DFT results

## HfO6Pb2Zr (R3m, No. 160), +1.6% uniaxial strain along [0001]
HSE06@PBE results
calculated smallest direct gap: 4.137 eV

## Li5OP (F-43m, No. 216)
DFT (PBE) results
calculated smallest direct gap: 0.664 eV

## Cu3NbO4 (P-43m, No. 215)
HSE06 hybrid DFT results
calculated smallest direct gap: 2.299 eV

## Li2NbO6Ta (P4mm, No. 99)
GW (G0W0 from PBEsol) results
calculated smallest direct gap: 4.421 eV

## Ba2O9Sn3Sr (P4/mmm, No. 123), +3% biaxial strain in the (001) plane, other dimensions held
DFT (PBEsol) results
calculated smallest direct gap: 0.878 eV

## ordered W0.25Mo0.75S2 (Imm2, No. 44)
TPSS results
calculated smallest direct gap: 1.550 eV

## ordered MoS0.5Se1.5, 2D sheet
HSE06 hybrid DFT results
calculated smallest direct gap: 1.924 eV

## Ta3N5 (tantalum(V) nitride) (Imm2, No. 44)
DFT (PBE) results
calculated smallest direct gap: 1.471 eV

## WO3 (Pm-3m)
DFT (PBE) results
calculated smallest direct gap: 1.621 eV
measured: WO3 (P21/c): smallest direct gap 3.5 eV (direct optical gap, photoelectrochemical)

## ordered Si0.5Ge0.5 (P3m1, No. 156)
HSE06 hybrid DFT results
calculated smallest direct gap: 0.972 eV

## Zn2SSe (P-6m2), at 4 GPa
r2SCAN meta-GGA results
calculated smallest direct gap: 1.793 eV

## ordered RuSn0.25Si0.75 (R3, No. 146)
rSCAN results
remark: doubtful: the gap is so narrow that the bands may be crossed or inverted
calculated smallest direct gap: 0.237 eV

## SrGa2As2 (P21/c)
HSE06@PBE results
calculated smallest direct gap: 1.812 eV

## Al2O3STl2 (R-3m, No. 166)
PBE0@PBE results
calculated smallest direct gap: 3.734 eV

## graphane (CH) (P-3m1, No. 164), +3% shear strain between [11-20] and [1-100]
HSE06@PBE results
calculated smallest direct gap: 4.722 eV

## ordered Ge0.75Si0.25 (P63mc, No. 186)
HSE06 hybrid DFT results
calculated smallest direct gap: 0.893 eV

## h-boron nitride
HSE06@PBE results
calculated smallest direct gap: 4.850 eV
measured: BN (hexagonal (layered), P63/mmc): smallest direct gap 6.42 eV (film, 300 K, photocurrent excitation spectroscopy)

## SSe3SnZr (P3m1, No. 156), +2% biaxial strain in the (0001) plane
r2SCAN meta-GGA results
calculated smallest direct gap: 1.286 eV

## Si5Ge3 (P-43m), at 2 GPa
GW (G0W0 from PBE) results
calculated smallest direct gap: 0.873 eV

## gamma-magnesium orthogermanate, +2% biaxial strain in the (110) plane
GLLB-SC results
calculated smallest direct gap: 5.664 eV
measured: Mg2GeO4 (spinel, Fd-3m): optical gap 5.1 eV (film, spectroscopic ellipsometry)

## Mo2S2SeTe (P3m1), +1% biaxial strain in the (0001) plane
DFT-LDA results
remark: doubtful: the gap is so narrow that the bands may be crossed or inverted
calculated smallest direct gap: 0.985 eV

## B3 zinc(II) oxide, +3% biaxial strain in the (111) plane, other dimensions held
GW (G0W0 from PBE) results
calculated smallest direct gap: 1.408 eV
measured: unstrained ZnO (zinc blende, F-43m): band gap 3.27 eV

## InGaO3 (R3c)
PBE0 results
calculated smallest direct gap: 4.186 eV
measured: InGaO3 (β-Ga2O3 type, C2/m): band gap 3.3 eV (approximate)

## cubic perovskite strontium titanium oxide, +2% biaxial strain in the (001) plane
GW (G0W0 from PBE) results
calculated smallest direct gap: 3.457 eV
measured: unstrained SrTiO3 (cubic perovskite, Pm-3m): smallest direct gap 3.75 eV